Calculated properties

Within DFT-LDA, CuPt<sub>3</sub> (P6<sub>3</sub>/mmc) is found to have a calculated band gap E<sub>g</sub> of 0.0 eV.
Within rev-vdW-DF2, AsBaFMg (P4/nmm) is found to have an E<sub>form</sub> of -2.1 eV/atom.
Within DFT-LDA, MgZnO2 (R3m) (-1% biaxial strain in the (0001) plane) is found to have a strain energy E<sub>s</sub> of 2.333 meV atom⁻¹ and a direction-averaged in-plane stress σ<sub>ip</sub> (positive for tension) of -2.716 GPa.
Co5Ti (Amm2) was studied in PBEsol+DMFT, where its largest local d moment surviving at long times in the paramagnet equals 0.480 μ_B, its largest instantaneous d-shell moment m<sub>inst</sub> equals 1.617 μ_B and its quasi-particle mass in units of the bare band mass equals 1.770.
Zr3PbO8 (I-42m) was studied in DFT (PBEsol), where its bulk modulus B<sub>0</sub> equals 180 GPa.
Within r2SCAN meta-GGA, IrPt<sub>10</sub>Rh (I4/mmm) (biaxially strained by +1.5% in the (001) plane) is found to have a V/N of 15 Å^3/atom.
Within r2SCAN meta-GGA, Bi<sub>2</sub>BrLaO<sub>4</sub> (P4/mmm) (lattice fixed to that of YBi<sub>2</sub>O<sub>4</sub>Br) is found to have a mean NN distance of 2.401 Å and a La-site bond length averaged over the 8 nearest neighbours of 2.469 Å.
Ag<sub>2</sub>Ca<sub>3</sub>Ga (Cmmm) was studied in HSE06 hybrid DFT, where its E<sub>form</sub> equals -0.3 eV/atom.
Within HSE06 hybrid DFT, ordered PbSe<sub>0.8</sub>Te<sub>0.2</sub> (C2/m) (under uniaxial strain of +1.5% in the [001] direction) is found to have a calculated direct band gap of 0.884 eV, a strain energy E<sub>s</sub> of 1.005 meV atom⁻¹ and a tension-positive uniaxial stress of 0.718 GPa.
HfPdTiW (P4mm) was studied in SevenNet-0 (machine-learned potential) (remark: without LO-TO splitting), where its highest Γ-point phonon frequency equals 216 1/cm.
AlHf<sub>2</sub>NaO<sub>6</sub> (R3) was studied in r2SCAN+rVV10, where its calculated band gap E<sub>g</sub> equals 5.7 eV.
cubic dicalcium stannide (Fm-3m) (under uniaxial strain of +1% in the [001] direction) was studied in r2SCAN meta-GGA, where its calculated band gap E<sub>g</sub> equals 0.9 eV. In the lab, unstrained Ca2Sn (Pnma) shows a band gap of 0.9 eV (298 K).
Within r2SCAN meta-GGA, Cd3MgSeTe3 (Pmm2) is found to have a reciprocal of the direction-averaged inverse hole effective mass of 0.296 mₑ.
BiK<sub>3</sub>O<sub>9</sub>Ta<sub>2</sub> (P-3m1) (biaxially strained by +0.75% in the (0001) plane) was studied in MACE-MPA-0 (machine-learned potential), where its V/N equals 14 Å^3/atom.
Within HSE06 hybrid DFT, Nb<sub>2</sub>Ti (P6<sub>3</sub>/mmc) (remark: doubtful: the cell and its end members may not have kept one structure) is found to have a mixing energy relative to Ti and Nb in the P6/mmm structure of 12.55 meV atom⁻¹.
NaPSr (P4/nmm) was studied in PET-OMat-S (machine-learned potential), where its lowest ω<sub>opt</sub>(Γ) (< 0 if imaginary) equals 54.37 1/cm.
Within PET-MAD-S 1.6 (machine-learned potential), beta-gallium oxide (-2.4% strain along the [100] axis, no transverse cell relaxation) is found to have a strain energy E<sub>s</sub> of 4.946 meV atom⁻¹ and a tension-positive uniaxial stress of -6.346 GPa.
FeNiPt<sub>2</sub> (P4/mmm) (under uniaxial strain of -2.25% in the [001] direction) was studied in HSE06 hybrid DFT (remark: doubtful: the result may have an error that comes from the set-up or the analysis), where its lowest ω<sub>opt</sub>(Γ) (< 0 if imaginary) equals 112.7 1/cm.
Within DD-r2SCANH, NaSbO<sub>2</sub> (sodium antimonite) (C2/c) is found to have a calculated band gap E<sub>g</sub> of 3.3 eV.
Within DFT (PBEsol), scheelite-type yttrium orthovanadate (under uniaxial strain of +1% in the [001] direction) is found to have a strain energy E<sub>s</sub> of 0.580 meV atom⁻¹ and a tension-positive uniaxial stress of 1.591 GPa.
AsN2F5 (Immm) was studied in r2SCAN+D3(BJ), where its calculated band gap E<sub>g</sub> equals 5.3 eV.
CaS<sub>2</sub>Sn (P4/mmm) was studied in PET-OMat-S (machine-learned potential), where its lowest ω<sub>opt</sub>(Γ) (< 0 if imaginary) equals -62.00 1/cm.
Within DFT (PBEsol), Ti2Si2TeSe (P4mm) is found to have an E<sub>form</sub> of -0.8 eV/atom.
trigonal BaSi2 (P-3m1) was studied in PET-OMAD-S (machine-learned potential), where its V/N equals 25 Å^3/atom. Experimentally, it has a volume of 25.20 Å³/atom (diffraction).